Simulation summary

When A15 Mo3Ga (Pm-3n) is calculated with DFT-r2SCAN, the unit-cell parameter a is 4.939 Å. As measured, it has a = 4.932 Å (cubic).
When L21 Pd<sub>2</sub>ZrSn is calculated with SCAN, the unit-cell parameter a is 6.572 Å. Measurements on it find a = 6.561 Å (cubic MnCu2Al-type full Heusler, 300 K, powder XRD).
When NiNb<sub>2</sub>O<sub>6</sub> (Pbcn) is calculated with r2SCAN+rVV10, the spin moment of nickel is 1.63 μB.
When ZrPd (Cmcm) is calculated with r2SCAN-L, the formation energy from the elements is -0.6 eV/atom. In experiments on ZrPd (Cm), the formation enthalpy is -122.6 kJ/mol, or -0.6353 eV/atom (high-temperature mixing calorimetry at 1400 K).
We ran vdW-DF2 on scheelite LiLuF<sub>4</sub> and found that its B<sub>0</sub> is 83 GPa. In the lab, it shows a bulk modulus of 85 GPa (scheelite, 298 K, Birch-Murnaghan fit, synchrotron powder XRD).
When Cu4O3 (I41/amd) is calculated with optB88-vdW (remark: in its own antiferromagnetic order), the magnetic moment per atom is 0.0 Bohr magnetons per atom.
When ZrGeTe<sub>4</sub> (Cmc2<sub>1</sub>) is calculated with r2SCAN+D3, the formation energy from the elements is -0.6 eV/atom.
We ran DFT (LDA) on Y2C electride (R-3m) and found that its calculated E<sub>g</sub> is 0.0 eV. In experiments on Y2C (R-3m), the band gap is 0 eV (metallic, no gap).